DFT results

At the DFT-HSE06 level, tetragonal Cs$_{2}$BaSrTe$_{2}$F$_{2}$ [P4mm, No. 99] shows a computed lowest direct band-gap energy E$_{dir}$ of 1.948 eV.
As measured, SrAl2O4 (P21) has a band gap of 6.5 eV. According to DFT-HSE06, SrAl2O4 [Ama2] has a computed lowest direct band-gap energy E$_{dir}$ of 5.566 eV.
According to DFT-r2SCAN, rhombohedral HgPbF$_{6}$ [R$\bar{3}$, No. 148] (on the lattice of HgCrF6) (remark: doubtful) has a computed lowest direct band-gap energy E$_{dir}$ of 1.868 eV.
At the PBEsol+D3(BJ) level, Bi2Sb4SeTe8 [P3m1] (+6.75% shear strain between [1-100] and [11-20]) (remark: doubtful: the gap is so narrow that the bands may be crossed or inverted) shows a computed lowest direct band-gap energy E$_{dir}$ of 0.131 eV.
At the DFT-PBEsol level, monoclinic Y$_{5}$InN$_{6}$ [P2/m, No. 10] shows a computed lowest direct band-gap energy E$_{dir}$ of 0.557 eV.
At the HSE06@PBE level, MgPbSSe [P-6m2] (+1.6% biaxial strain in the (0001) plane) shows a computed lowest direct band-gap energy E$_{dir}$ of 1.311 eV.
At the TASK level, monoclinic Y$_{2}$SnTe$_{4}$ [Cm, No. 8] (at 1.5 GPa) shows a computed lowest direct band-gap energy E$_{dir}$ of 1.199 eV.
At the PBE0@PBE level, monoclinic BiAlB$_{2}$O$_{6}$ [C2, No. 5] (+2.25% shear strain between [100] and [010]) shows a computed lowest direct band-gap energy E$_{dir}$ of 6.694 eV.
In the lab, N2 (Pa-3) shows an optical gap of 8.5 eV (film, 6 K, VUV absorption). At the DD-RSH-CAM level, alpha-N [Pa$\bar{3}$, No. 205] (-3.6% uniaxial strain along [110]) shows a computed lowest direct band-gap energy E$_{dir}$ of 14.99 eV.
Experiment gives Cu2ZnSiS4 (wurtz-stannite, Pmn21) a smallest direct gap of 3.32 eV (300 K). At the revTPSS level, stannite Cu$_{2}$ZnSiS$_{4}$ [I$\bar{4}$2m, No. 121] shows a computed lowest direct band-gap energy E$_{dir}$ of 1.377 eV.
At the DFT-HSE06 level, monoclinic SrMgO$_{4}$ [C2, No. 5] shows a computed lowest direct band-gap energy E$_{dir}$ of 5.399 eV.
According to r2SCANh, calcium ferrite-type CaAl$_{2}$O$_{4}$ [Pnma, No. 62] (-3% biaxial strain in the (001) plane) has a computed lowest direct band-gap energy E$_{dir}$ of 6.178 eV.
According to sX-LDA, Al2InAs3 [Cmc21] (+1.5% uniaxial strain along [001], other dimensions held) has a computed lowest direct band-gap energy E$_{dir}$ of 1.448 eV.
According to DFT-HSE06, rhombohedral Cd$_{6}$S$_{5}$Te [R3, No. 146] (+1% uniaxial strain along [1-100]) has a computed lowest direct band-gap energy E$_{dir}$ of 1.872 eV, a m$_{h}$* (harmonic average over directions) of 0.506 mₑ, a strain energy per atom of 0.348 meV per atom and a σ$_{uniaxial}$ (tensile > 0) of 0.490 GPa.
At the DFT-r2SCAN level, orthorhombic MgHgZn$_{3}$S$_{5}$ [Imm2, No. 44] (on the lattice of MgHgZn3Se5) shows a computed lowest direct band-gap energy E$_{dir}$ of 1.358 eV.
At the DFT (LDA) level, monoclinic AgAlPbS$_{4}$ [C2, No. 5] (remark: doubtful: the gap is so narrow that the bands may be crossed or inverted) shows a computed lowest direct band-gap energy E$_{dir}$ of 0.108 eV.
At the CAM-B3LYP level, cubic Cu$_{6}$PbWS$_{8}$ [F$\bar{4}$3m, No. 216] (on the lattice of Cu6PbWSe8) shows a computed lowest direct band-gap energy E$_{dir}$ of 2.740 eV.
According to r2SCAN-L, monoclinic Cd$_{3}$Hg$_{2}$ZnTe$_{6}$ [Cm, No. 8] (+1.5% biaxial strain in the (001) plane) has a computed lowest direct band-gap energy E$_{dir}$ of 0.382 eV.
According to evGW@r2SCAN, orthorhombic GeSiCSn [I2$_{1}$2$_{1}$2$_{1}$, No. 24] (+1% uniaxial strain along [010]) has a computed lowest direct band-gap energy E$_{dir}$ of 1.283 eV.
According to LC-ωPBE, tetragonal SrAuSeF [P4/nmm, No. 129] has a computed lowest direct band-gap energy E$_{dir}$ of 6.146 eV.
At the DD-PBE0 level, trigonal ScSiS$_{3}$ [P$\bar{3}$1m, No. 162] shows a computed lowest direct band-gap energy E$_{dir}$ of 2.118 eV.
As measured, unstrained GeSe2 (P21/c) has a band gap of 2.5 eV (crystalline). At the DFT-HSE06 level, orthorhombic GeSe$_{2}$ [Fdd2, No. 43] (+2.4% biaxial strain in the (100) plane, other dimensions held) shows a computed lowest direct band-gap energy E$_{dir}$ of 2.627 eV.
At the B1WC level, hexagonal NaNbS$_{2}$ [P$\bar{6}$m2, No. 187] (-1% biaxial strain in the (0001) plane) shows a computed lowest direct band-gap energy E$_{dir}$ of 2.243 eV.
According to HSE06+D3(BJ), C31H19N3 [Cc] (-1.5% biaxial strain in the (001) plane) has a computed lowest direct band-gap energy E$_{dir}$ of 3.175 eV.